With AM05, we obtain for Mo2GaC MAX phase (uniaxial strain ε = -2% along [1-100]) a calculated band gap of 0.00 eV. In the lab, unstrained Mo2GaC (MAX phase, P63/mmc) shows a band gap of 0 eV (a metal, no gap).
With revM11, we obtain for AsNO (space group I2_12_12_1) (cell parameters taken from PNO) a calculated smallest direct gap of 10.52 eV.
With DFT-HSE06, we obtain for BaLaCu4 (space group P6/mmm) a bulk modulus of 45 GPa.
Calculations on AlSeCl7 (space group P1) (at 8 GPa) with r2SCAN+D3(BJ) yield a lattice constant a of 5.764 Å, a lattice constant b of 7.518 Å, a lattice constant c of 8.847 Å, a density of 3.169 g/cm³, a mean distance to the nearest neighbour of 2.124 Å and a shortest distance from Se to its first shell of neighbours of 2.141 Å.
With DFT-HSE06, we obtain for LiIrSe2 (space group R-3m) a calculated smallest direct gap of 1.885 eV.
With DFT-PBEsol, we obtain for Ag2ZnPbS2Te2 (space group Fmm2) a formation energy of -0.18 eV per atom.
With PET-MAD-S 1.6 (machine-learned potential), we obtain for BaSrSbF (space group P4/nmm) a formation energy of -2.27 eV per atom.
Calculations on Tl3InP2Bi2 (space group C2) with DFT-r2SCAN yield a density of 7.563 g/cm³, a mean distance to the nearest neighbour of 2.691 Å, a lattice constant a of 14.23 Å, a lattice constant b of 6.472 Å, a lattice constant c of 6.453 Å and a β of the conventional cell of 116.8 °.
With AM05, we obtain for ZrCu3 (space group P6_3/mmc) a formation energy of -0.05 eV per atom.
With DFT-PBEsol, we obtain for B4P3Sb (space group P3m1) (uniaxial strain ε = +0.5% along [1-100]) a lowest optical phonon at the zone centre (negative if imaginary) of 104.1 cm⁻¹.
With DFT (LDA), we obtain for Sr2PdIn3 (space group Cm) a density of states within about 0.2 eV of the Fermi level of 0.402 states/eV per atom.
With PET-OMat-S (machine-learned potential), we obtain for Mo3In (space group Cmmm) a formation energy of 0.23 eV per atom.
With PET-OMat-S (machine-learned potential), we obtain for SrCaO4 (space group C2) ((001) in-plane biaxial strain of -3%) an energy relative to the unstrained cell of 11.21 meV/atom and a mean in-plane stress, positive in tension of -4.286 GPa.
With MVS, we obtain for Ba3LaY3O9 (space group R3) a calculated band gap of 4.41 eV.
With DFT-HSE06, we obtain for Ga3Al2BAs6 (space group P3m1) ((0001) in-plane biaxial strain of +0.8%) a lowest optical phonon at the zone centre (negative if imaginary) of 43.86 cm⁻¹.
Calculations on Nb3B4 (space group Immm) (+1.5% shear, axes [010] and [001]) with optPBE-vdW yield a density of states within about 0.2 eV of the Fermi level of 0.314 states/eV per atom, an energy relative to the unstrained cell of 1.642 meV/atom and a shear stress of 3.301 GPa.
Calculations on TiZr3SSe7 (space group P3m1) ((0001) in-plane biaxial strain of +0.5%) with HISS+SOC yield a calculated band gap of 0.92 eV.
Calculations on BaSrW2O8 (space group I-4) with r2SCAN+rVV10 yield a volume of 15.5 Å³ per atom.
With PBEsol+DMFT, we obtain for HfNbAg (space group P4/nmm) a largest lasting moment of a d shell in the paramagnet of 0.134 μB, a largest instantaneous moment of a d shell of 1.741 μB and a mass enhancement of the quasiparticles of 1.060.
Calculations on RbMgH2F (space group P4/mmm) (uniaxial strain ε = +0.75% along [110]) with DFT (LDA) yield a calculated band gap of 0.55 eV.
Calculations on Mg3N2 (space group R-3c) (+1% uniaxial strain along [0001]) with PET-MAD-S 1.6+D3(BJ) (machine-learned potential) yield a volume of 11.9 Å³ per atom.
Calculations on rock salt thallium bromide (space group Fm-3m) with AFQMC yield a volume of 36.6 Å³ per atom. When TlBr (Pm-3m) is measured, the volume is 31.52 Å³/atom (diffraction).
Calculations on Cd2Zn3SSe4 (space group R3m) with r2SCAN+rVV10 yield a formation energy of -0.80 eV per atom.
Calculations on Ni2AuIn (space group P4/mmm) with PET-OMat-S (machine-learned potential) (remark: without LO-TO splitting) yield a highest zone-center phonon frequency of 215 cm⁻¹.